Computed values

PBEsol run on ScAu₄In (Cmmm), lattice parameters set to YAu₄In values finished: electron-phonon coupling constant λ = 0.368, conduction-electron mean free path at room temperature = 8.311 nm
r2SCAN run on VSiC₂ (Pmn2₁) finished: electron-phonon coupling constant λ = 0.656, conduction-electron mean free path at room temperature = 1.795 nm
PBEsol run on platinum monoboride (Pnma) finished: electron-phonon coupling constant λ = 0.367, conduction-electron mean free path at room temperature = 8.723 nm
PBEsol run on LiTiZnGa (Pmmm), lattice parameters set to MgTiZnGa values finished: electron-phonon coupling constant λ = 0.326, conduction-electron mean free path at room temperature = 5.913 nm
r2SCAN run on Sr₂HfAlO₆ (Fm3̄m) finished: electron-phonon coupling constant λ = 0.146, conduction-electron mean free path at room temperature = 6.975 nm
r2SCAN run on VMo₃ (Fm3̄m), lattice parameters set to NbMo₃ values finished: electron-phonon coupling constant λ = 0.284, conduction-electron mean free path at room temperature = 13.71 nm
r2SCAN run on W₂RuAg (Cmmm) finished: electron-phonon coupling constant λ = 0.575, conduction-electron mean free path at room temperature = 6.114 nm
r2SCAN run on C15 Laves phase BaPt₂ finished: electron-phonon coupling constant λ = 0.338, conduction-electron mean free path at room temperature = 9.364 nm
PBEsol run on AuGe2 (C2/c) finished: electron-phonon coupling constant λ = 0.842, conduction-electron mean free path at room temperature = 5.832 nm
r2SCAN run on W₅Nb₃ (Pm) finished: electron-phonon coupling constant λ = 0.632, conduction-electron mean free path at room temperature = 3.108 nm
r2SCAN run on platinum digermanide (Pnnm) finished: electron-phonon coupling constant λ = 0.447, conduction-electron mean free path at room temperature = 6.895 nm
PBEsol run on Y₂PtAu (Amm2), lattice parameters set to Y₂PtCu values finished: electron-phonon coupling constant λ = 0.284, conduction-electron mean free path at room temperature = 9.463 nm
r2SCAN run on AuPd (Pmmn) finished: electron-phonon coupling constant λ = 0.095, conduction-electron mean free path at room temperature = 38.65 nm
r2SCAN run on Mo₄Ir₃Pt (Fmm2) finished: electron-phonon coupling constant λ = 0.426, conduction-electron mean free path at room temperature = 8.130 nm
r2SCAN run on Ag₃Cu (Pmm2) finished: electron-phonon coupling constant λ = 0.227, conduction-electron mean free path at room temperature = 27.57 nm
r2SCAN run on Mg₂AuAg (Fm3̄m) finished: electron-phonon coupling constant λ = 0.276, conduction-electron mean free path at room temperature = 22.02 nm
r2SCAN run on Y₂PdZnAl₄ (Amm2) finished: electron-phonon coupling constant λ = 0.304, conduction-electron mean free path at room temperature = 7.567 nm
r2SCAN run on Ti3Ir (Cmcm) finished: electron-phonon coupling constant λ = 0.383, conduction-electron mean free path at room temperature = 5.235 nm [measured: Ti3Ir (Pm-3n): electron–phonon coupling constant = 0.65 (polycrystal, by McMillan's formula, inverted McMillan formula from Tc and the Debye temperature)]
r2SCAN run on V3CN2 (Ima2) finished: electron-phonon coupling constant λ = 0.306, conduction-electron mean free path at room temperature = 7.420 nm
r2SCAN run on SrAlSi (Cmcm), lattice parameters set to CaAlSi values finished: electron-phonon coupling constant λ = 0.456, conduction-electron mean free path at room temperature = 5.988 nm
PBEsol run on V6Zn2C (Immm), on the lattice of V6Al2C (remark: doubtful) finished: electron-phonon coupling constant λ = 0.257, conduction-electron mean free path at room temperature = 3.717 nm
PBEsol run on Ta₂CN (Amm2) finished: electron-phonon coupling constant λ = 0.511, conduction-electron mean free path at room temperature = 5.359 nm
r2SCAN run on ZrNi₄In (F4̄3m) finished: electron-phonon coupling constant λ = 0.427, conduction-electron mean free path at room temperature = 4.044 nm
r2SCAN run on Ag3CuPd2Sn2 (Amm2) finished: electron-phonon coupling constant λ = 0.469, conduction-electron mean free path at room temperature = 7.632 nm
r2SCAN run on TaZr₂TiN₄ (Pmm2), lattice parameters set to HfZr₂TiN₄ values finished: electron-phonon coupling constant λ = 0.594, conduction-electron mean free path at room temperature = 4.588 nm
PBEsol run on V₆GeSn (Pm3̄) (remark: doubtful) finished: electron-phonon coupling constant λ = 2.269, conduction-electron mean free path at room temperature = 0.831 nm
r2SCAN run on SrRhNi (Imma), lattice parameters set to CaRhNi values finished: electron-phonon coupling constant λ = 0.226, conduction-electron mean free path at room temperature = 8.761 nm
PBEsol run on C15 Laves phase BaPd₂ (remark: doubtful: two programs disagree under PBEsol) finished: electron-phonon coupling constant λ = 0.116
PBEsol run on Cu4Ni (C2/m), on the lattice of Cu4Al finished: electron-phonon coupling constant λ = 0.101, conduction-electron mean free path at room temperature = 29.40 nm
r2SCAN run on Y2AgSn (Fm-3m) finished: electron-phonon coupling constant λ = 0.454, conduction-electron mean free path at room temperature = 3.940 nm
PBEsol run on TaAlB (Cmcm) finished: electron-phonon coupling constant λ = 0.393, conduction-electron mean free path at room temperature = 8.606 nm
r2SCAN run on TiTaIr₂ (Pm) finished: electron-phonon coupling constant λ = 0.612, conduction-electron mean free path at room temperature = 4.990 nm